Calculated properties

Q: What does SevenNet-0 (machine-learned potential) give for MgScPd<sub>4</sub>Ga<sub>2</sub> [R-3m]?
A: The atomic volume is 16.0 Å³/atom.

Task: estimate the MS2 result for Cs<sub>4</sub>BeAs<sub>2</sub> [R-3m].
Answer: atomic volume 43.3 Å³/atom

Q: What does TPSS give for BaPbSrCaTe<sub>4</sub> [P2/m]?
A: The atomic volume is 37.6 Å³/atom.

Q: What does r2SCAN give for khatyrkite (Al<sub>2</sub>Cu)?
A: The atomic volume is 14.4 Å³/atom.
Experiment gives it a volume of 14.96 Å³/atom (diffraction).

Q: What does PBEsol give for Cu<sub>4</sub>Bi<sub>4</sub>Hf<sub>2</sub>O<sub>8</sub>SeS<sub>3</sub> [Amm2]?
A: The atomic volume is 14.4 Å³/atom.

Task: estimate the HSE06 result for CuInSiSe<sub>4</sub> [C2].
Answer: atomic volume 25.5 Å³/atom

Q: What does SevenNet-0 (machine-learned potential) give for Ca<sub>2</sub>AgIn [Pmma]?
A: The atomic volume is 27.4 Å³/atom.

Q: What does PBEsol give for TaNi<sub>2</sub>Al<sub>5</sub> [I4/mmm]?
A: The atomic volume is 13.7 Å³/atom.

Q: What does r2SCAN give for HgZn<sub>4</sub>SSe<sub>4</sub> [F222]?
A: The atomic volume is 23.3 Å³/atom.

Task: estimate the PBEsol result for Mo<sub>2</sub>As<sub>3</sub> [P-6m2].
Answer: atomic volume 17.4 Å³/atom

Q: What does PBEsol give for SnGe2SiTe5S3 [P1]?
A: The atomic volume is 29.9 Å³/atom.

Q: What does r2SCAN give for CaV<sub>3</sub>O<sub>8</sub> [C2/m]?
A: The atomic volume is 13.3 Å³/atom.

Task: estimate the r2SCAN result for LuCuPbSe3 [Cmcm].
Answer: atomic volume 23.6 Å³/atom

Task: estimate the PBEsol result for Zr<sub>3</sub>In<sub>2</sub>Ga [P4/mmm].
Answer: atomic volume 20.2 Å³/atom

Task: estimate the r2SCAN result for PbSn<sub>2</sub>Te<sub>3</sub> [Immm].
Answer: atomic volume 33.2 Å³/atom

Task: estimate the r2SCAN result for Cu<sub>2</sub>SbPS<sub>6</sub> [Cm].
Answer: atomic volume 23.5 Å³/atom